With PBEsol, we obtain for MgGeO3 in R32, rhombohedral (lattice parameters set to MgSnO3 values) (remark: without LO-TO splitting) a highest Γ-point phonon frequency of 613 cm-1. Experiment gives unstrained MgGeO3 (R-3) a highest zone-centre phonon of 719 cm⁻¹ (powder, 293 K, Raman spectroscopy).

Calculations on Cu3PSb in P-6m2, hexagonal (under 5 GPa pressure) with PBEsol yield a cell volume per atom of 17.5 Å^3/atom.

Calculations on Pb8S2Se3Te3 in Pmm2 (+2% uniaxial strain along [001], other dimensions held) with GFN1-xTB (tight binding) yield a strain energy of 2.118 meV/atom and a uniaxial stress (tension positive) of 1.000 GPa.

With AM05, we obtain for gamma-Si3N4 in Fd-3m a calculated bandgap of 3.22 eV. When it is measured, the band gap is 4.8 eV (c (cubic)).

Calculations on Hf3TaC4 in P4/mmm, tetragonal with PBEsol (remark: without LO-TO splitting) yield a highest Γ-point phonon frequency of 666 cm-1.

With SevenNet-0 (machine-learned potential), we obtain for FeCoNi2Si8 in Cm, monoclinic (remark: without LO-TO splitting) a highest Γ-point phonon frequency of 372 cm-1.

Calculations on Zr4Hf4CN7 in Amm2, orthorhombic (under 5 GPa pressure) with PBEsol yield a cell volume per atom of 11.5 Å^3/atom.

Calculations on Zr3Mo2AlN6 in P3m1, trigonal (+3% strain along [0001], no Poisson relaxation) with r2SCAN+SOC yield a calculated bandgap of 0.00 eV.